Calculated properties

trigonal SbI$_{3}$ / rev-vdW-DF2 / formation energy -0.33 eV per atom; vs measured: formation enthalpy -100 kJ/mol (298 K)
AgFeO$_{2}$ (I-4m2, no. 119) / r2SCAN+U / formation energy -1.02 eV per atom
BeCdSi$_{2}$P$_{4}$ (I-42m, no. 121) / GGA-PBE / density 3.29 g/cm³ / cohesive energy 3.68 eV/atom
La$_{3}$Ru (Pnma, no. 62) / GGA-PBE / formation energy -0.22 eV per atom
U$_{2}$Cu$_{2}$As$_{3}$O (P4/nmm, no. 129) / r2SCAN+rVV10 / magnetic moment 0.58 μB per atom
Rb$_{2}$SiS$_{3}$ (C2/m, no. 12) / GGA-PBE / volume 31.3 Å³ per atom; vs measured: volume 29.48 Å³/atom (296 K, diffraction)
Na$_{3}$GdF$_{6}$ (P2$_{1}$/c, no. 14) / r2SCAN+rVV10 / volume 14.0 Å³ per atom
Eu$_{3}$BO$_{6}$ (Cmc2$_{1}$, no. 36) / r²SCAN / volume 12.9 Å³ per atom
K$_{2}$MnO$_{2}$ (Ibam, no. 72) / r²SCAN / volume 17.1 Å³ per atom
Na$_{3}$AlP$_{2}$ (Ibam, no. 72) / r2SCAN+rVV10 / magnetic moment 0.00 μB per atom
K$_{2}$PdSe$_{2}$ (Immm, no. 71) / optB86b-vdW / volume 26.6 Å³ per atom
PdF$_{4}$ (Cmce, no. 64) / r²SCAN / density 4.93 g/cm³ / cohesive energy 2.80 eV/atom / states at Fermi level 0.33 per eV per atom
LiMg3Mn2Te6 (P1) / r²SCAN / density 3.92 g/cm³ / energy above competing phases 74 meV/atom / cohesive energy 3.04 eV/atom
EuB$_{2}$ (P6/mmm, no. 191) / r²SCAN / volume 12.8 Å³ per atom
LiCo$_{2}$CrO$_{4}$ (P1, no. 1) / r2SCAN+U / volume 9.2 Å³ per atom
RbMn$_{2}$CuAs$_{2}$ (P4/nmm, no. 129) / r2SCAN+rVV10 / calculated least direct gap 0.38 eV